{"compound": "orthorhombic MnNBr", "space_group": "Cmmm", "system": "external pressure of 6 GPa", "method": "GGA-PBE", "density of states N(E) averaged over approximately EF ± 0.2 eV [states/eV per atom]": 0.474, "DOS spin polarization near EF [%]": 53.02, "largest local magnetic moment (spin contribution) [μ_B]": 2.718}
{"compound": "monoclinic ordered Sn0.5Ge0.5Se0.25S0.25Te0.5", "space_group": "Pm", "system": "(001) biaxial strain, ε = -3%", "method": "HSEsol", "remark": "doubtful: the step to a band edge, which was taken from another method's bands, may not hold here", "computed electronic band gap [eV]": 0.30}
{"compound": "rhombohedral Ga2AlB3N6", "space_group": "R3", "system": "external pressure of 1.5 GPa", "method": "HSE06@PBE", "computed minimum vertical band gap [eV]": 3.202}
{"compound": "Ni", "method": "GGA-PBE", "net magnetic moment μ [μB per atom]": 0.62, "observed": "saturation moment per atom = 0.6 μB (bulk value)"}
{"compound": "monoclinic Na2H2OS", "space_group": "Pm", "method": "GW (G0W0 from PBE)", "computed minimum vertical band gap [eV]": 5.335}
{"compound": "ordered Sn0.5Ge0.5Sb2Te4", "system": "two-dimensional crystal, uniaxial strain of +2% parallel to the shortest primitive vector", "method": "HSE03", "computed minimum vertical band gap [eV]": 0.946}
{"compound": "tetragonal Sr3HfSn2O9", "space_group": "P4/mmm", "method": "r²SCAN", "harmonic mean of the directional hole effective masses [m0]": 1.692}
{"compound": "wurtzite AlN", "space_group": "P63mc", "method": "r2SCAN+D3(BJ)", "minimum optical phonon frequency ω_min at the Γ point (imaginary modes negative) [cm-1]": 249.6, "mean clamped-ion dielectric constant": 4.186, "directionally averaged long-wavelength refractive index": 2.046, "optical birefringence (extraordinary minus ordinary)": 0.046, "observed": "electronic permittivity = 4.6, refractive index = 2.15 (at 413.3 nm)"}
{"compound": "Pt6CoNiSi8", "space_group": "Cm", "method": "GGA-PBEsol", "unit cell dimension a [angstrom]": 11.75, "lattice parameter b [angstrom]": 7.070, "cell parameter along the c axis [angstrom]": 5.430, "mass density [g/cm^3]": 11.14, "mean nearest-neighbour distance [angstrom]": 2.353, "lattice angle β of the conventional cell [deg]": 90.22}
{"compound": "cubic MgGe2TeO6", "space_group": "Fm-3m", "method": "GGA-PBE", "computed electronic band gap [eV]": 2.02}
{"compound": "rock-salt CdO", "method": "LDA", "remark": "doubtful", "density of states N(E) averaged over approximately EF ± 0.2 eV [states/eV per atom]": 0.042}
{"compound": "cubic FeIrPt2", "space_group": "Fm-3m", "system": "lattice fixed to that of FeIrNi2", "method": "GGA-PBE", "density of states N(E) averaged over approximately EF ± 0.2 eV [states/eV per atom]": 0.962, "mean Fermi speed [10⁵ m/s]": 3.859, "DOS spin polarization near EF [%]": -10.49, "largest local magnetic moment (spin contribution) [μ_B]": 2.438}
{"compound": "wurtzite GaP", "space_group": "P6_3mc", "system": "(10-10) biaxial strain, ε = +0.8%", "method": "GGA-PBE", "cell parameter along the c axis [angstrom]": 6.445, "mass density [g/cm^3]": 3.964, "mean nearest-neighbour distance [angstrom]": 2.383, "shortest Ga–neighbor distance in the first coordination shell [angstrom]": 2.383, "longest Ga–X distance (X = first-shell neighbor) [angstrom]": 2.407, "perpendicular strain ε⊥ along the (10-10) normal [%]": -0.395, "observed": "GaP (P63mc): a = 3.842, c = 6.335 Å (nanostructure, synchrotron X-ray diffraction); unstrained GaP (F-43m): density = 4.13 g/cm³ (theoretical density)"}
{"compound": "trigonal SrMg2N2", "space_group": "P-3m1", "method": "GGA-PBE", "volume [Å^3/atom]": 14.7}
{"compound": "α-GeTe", "space_group": "R3m", "system": "(10-10) biaxial strain, ε = -0.8%", "method": "GGA-PBEsol", "strain energy Es [meV per atom]": 1.072, "mean in-plane normal stress in the tension-positive convention [GPa]": -0.709}
{"compound": "cubic BaSnO3", "space_group": "Pm-3m", "system": "lattice fixed to that of SrSnO3", "method": "GGA-PBE", "minimum optical phonon frequency ω_min at the Γ point (imaginary modes negative) [cm-1]": 133.8}
{"compound": "hexagonal MoN", "space_group": "P6_3/mmc", "method": "LDA (VWN)", "density of states N(E) averaged over approximately EF ± 0.2 eV [states/eV per atom]": 0.389}
{"compound": "rhombohedral Hf2TiNbN4", "space_group": "R3m", "method": "PET-OMAD-S (machine-learned potential)", "stiffness matrix element C44 [GPa]": 192.6, "Poisson's ratio (Hill)": 0.269, "polycrystalline longitudinal sound velocity [km/s]": 6.475, "transverse acoustic velocity vT in polycrystalline form [km/s]": 3.639, "Debye temperature from elastic constants [K]": 548.2}
{"compound": "hexagonal ordered In0.5Ga0.5Se", "space_group": "P-6m2", "method": "PBE+D3(BJ)", "remark": "without LO-TO splitting", "highest optical phonon frequency at Γ [cm-1]": 290}
{"compound": "Ca3SbN", "space_group": "Pm-3m", "system": "-1% uniaxial strain along [110]", "method": "GGA-PBE", "minimum optical phonon frequency ω_min at the Γ point (imaginary modes negative) [cm-1]": 104.3}
{"compound": "rhombohedral ordered In0.5GaAl0.5S3", "space_group": "R3", "method": "MACE-MPA-0 (machine-learned potential)", "formation energy from the elements [eV/atom]": -0.61}
{"compound": "triclinic CrSb2F12", "space_group": "P-1", "method": "rev-vdW-DF2", "formation energy from the elements [eV/atom]": -2.32}
{"compound": "MnSnCl6", "space_group": "R3", "system": "+1% biaxial strain in the (0001) plane", "method": "r²SCAN", "computed electronic band gap [eV]": 1.81}
{"compound": "rock-salt CsCl", "method": "LDA", "remark": "without LO-TO splitting", "highest optical phonon frequency at Γ [cm-1]": 114, "observed": "CsCl (Pm-3m): highest zone-centre phonon = 101 cm⁻¹ (film, far-infrared transmission)"}